When bulk PbO (P4/nmm) is measured, the smallest direct gap is 2.84 eV (300 K, optical absorption). According to r2SCAN+rVV10, a 2D slab of lead monoxide (PbO) in Pnma, orthorhombic (number of layers: 1) has a theoretical smallest direct gap of 2.880 eV.
At the hybrid DFT (HSE06) level, HgTl2GeTe4(100) in I-42m, tetragonal (film 12.5 angstroms in thickness) shows a theoretical smallest direct gap of 1.283 eV.
At the rMS-RPBEl level, the (110) surface plane of lanthanum yttrium arsenide LaY4As5 in C2/m, monoclinic (film 7.8 angstroms in thickness) shows a theoretical smallest direct gap of 0.655 eV.
At the DFT (r2SCAN) level, the (100) surface of SrGeV2O8 in C2/m (4.2 Å film) shows a theoretical smallest direct gap of 1.386 eV.